DFT results

Within rSCAN, ZrSiC2 in P3m1 (-1.2% uniaxial strain along [11-20]) (remark: doubtful) is found to have a conduction-band effective mass of 0.24 m_0.
YNi2B2C in I4/mmm was studied in WC, where its calculated VBM–CBM gap equals 0.00 eV. Measurements on it find a band gap of 0 eV (a metal, no gap).
CaF2 in Fm-3m was studied in DFT-r2SCAN, where its cell parameter a equals 5.451 Å, its density ρ equals 3.201 g/cm³ and its average nearest-neighbor distance equals 2.360 Å. When it is measured, a = 5.46 Å (cubic) and the density is 3.18 g/cm³ (natural).
Li3La in Pm-3m was studied in DFT-PBEsol (remark: doubtful: the cell and its end members may not have kept one structure), where its enthalpy of mixing ΔH_mix with respect to pure Fm-3m lanthanum and Fm-3m lithium equals 310.5 meV/atom.
Within GFN1-xTB (tight binding), ordered CuI0.5Cl0.5 in P-4m2 is found to have a harmonic mean of the directional hole effective masses of 1.481 m_0.
NaYSe2 in R-3m was studied in HSE06@PBE, where its calculated VBM–CBM gap equals 2.76 eV.
Within DFT-PBEsol, ordered AlSb0.25As0.75 in P-43m is found to have a ΔHf of -0.33 eV/atom.
Within DFT-PBEsol, tetragonal SrC2 in I4/mmm is found to have an average volume per atom of 18.5 A^3/atom. When SrC2 (I4/mmm) is measured, the volume is 19.09 Å³/atom (diffraction).